LDA run on CuAu-I ordered In₀.₅Ga₀.₅As, +1.6% biaxial strain in the (001) plane, other dimensions held finished: lowest optical phonon frequency at Γ (imaginary shown as negative) = 61.30 cm-1
PBE run on In3Al2As2Sb3 (Imm2), -1.5% biaxial strain in the (001) plane finished: ΔE vs. the undeformed cell = 3.113 meV per atom, average in-plane normal stress (+ tensile, − compressive) = -1.086 GPa
r2SCAN run on Al₂NP (P3m1, trigonal) finished: C44 = 58.87 GPa, VRH Poisson's ratio = 0.265, hardness (Vickers, empirical estimate) = 10.32 GPa, longitudinal wave velocity of the polycrystalline aggregate = 8.826 km/s, speed of sound (shear waves, polycrystal) = 4.987 km/s, Debye temperature from elastic wave velocities = 670.5 K
rev-vdW-DF2 run on SnGe5C2 (P3m1) finished: mean density of states in a window of roughly ±0.2 eV centred on EF = 0.240 states/eV per atom
PBE run on cubic PbTiO3 (Pm-3m) finished: formation energy per atom = -2.27 eV atom⁻¹ [measured: PbTiO3 (P4mm): formation enthalpy = -1191 kJ/mol (single crystal, 298 K, Knudsen effusion mass spectrometry with DSC heat capacities)]
LDA run on VTe2, sheet, +2.25% uniaxial strain in its plane, at right angles to a shortest lattice vector finished: largest local spin magnetic moment μ_spin = 0.619 μ_B
PBEsol run on Cd2STe (P3m1), +4.5% biaxial strain in the (0001) plane, other dimensions held finished: ⟨dNN⟩ = 2.658 angstrom, shortest Cd–neighbor distance in the first coordination shell = 2.558 angstrom, d_max from Cd to its first coordination shell = 2.860 angstrom
PBE run on Hf3ZrO8 (P-4m2) finished: volume per atom = 11.3 Å^3/atom
PBE+U run on ordered CuAl₀.₅Ga₀.₅O₂ (P-3m1, trigonal) (remark: without LO-TO splitting) finished: top zone-centre optical mode = 742 cm-1
PBE run on Mn₃SO₆ (R3, rhombohedral) finished: magnetic moment = 0.50 μ_B/atom
r2SCAN run on ordered Ta₀.₅Nb₀.₅Co₃ (P-6m2, hexagonal), +2.4% uniaxial strain along [0001] finished: volume per atom = 11.9 Å^3/atom
rigid-ion Morse (force field) run on ordered Sn₀.₅Si₀.₅O₂ (P-3m1, trigonal) (remark: without LO-TO splitting) finished: top zone-centre optical mode = 1100 cm-1
SCAN run on Cs₂InBiF₆ (Fm-3m, cubic) finished: calculated VBM–CBM gap = 1.76 eV
PBE run on ordered SrHf₀.₅Zr₀.₅O₃ (P4/mcc, tetragonal) finished: volume per atom = 14.1 Å^3/atom
r²SCAN+rVV10 run on CoCu (Cmmm, orthorhombic), at 10 GPa finished: mean density of states in a window of roughly ±0.2 eV centred on EF = 0.667 states/eV per atom, mean Fermi speed = 4.330 10⁵ m/s, electron spin polarization in an energy window around EF = -59.48 %, largest local spin magnetic moment μ_spin = 1.815 μ_B
PBE+U run on AgCr₃F₁₀ (P6₃mc, hexagonal) finished: magnetic moment = 0.64 μ_B/atom
PBE run on Zr₂HfSiO₈ (Cmm2, orthorhombic) finished: lowest optical phonon frequency at Γ (imaginary shown as negative) = -28.38 cm-1, ε∞ (isotropic average) = 4.808, orientationally averaged refractive index in the long-wavelength limit = 2.193
PBE run on TaSe₂, 2D sheet finished: mean density of states in a window of roughly ±0.2 eV centred on EF = 0.809 states/eV per atom
LAK run on TaNb₂CN₂ (Immm, orthorhombic) finished: mean density of states in a window of roughly ±0.2 eV centred on EF = 0.413 states/eV per atom
HSE06 run on Sb2Sr2CdFe2O8 (I4/mmm) finished: magnetic moment = 0.53 μ_B/atom
WC run on TiNbCo₄ (F-43m, cubic) finished: magnetic moment = 0.00 μ_B/atom
LDA run on Co₄InTl (P-6m2, hexagonal) finished: formation energy per atom = 0.42 eV atom⁻¹
PBE run on Ge₃N₄ (P31c, trigonal) (remark: doubtful) finished: hole effective mass (harmonic mean over directions) = 1.374 mₑ
PBE run on ordered Ga₀.₆Al₀.₄P₀.₂As₀.₈ (R3m, rhombohedral), -2% uniaxial strain along [0001] finished: lattice parameter a = 4.042 angstrom, c lattice constant = 48.31 angstrom, calculated density = 4.327 g cm⁻³, ⟨dNN⟩ = 2.436 angstrom, shortest P–neighbor distance in the first coordination shell = 2.362 angstrom, d_max from P to its first coordination shell = 2.439 angstrom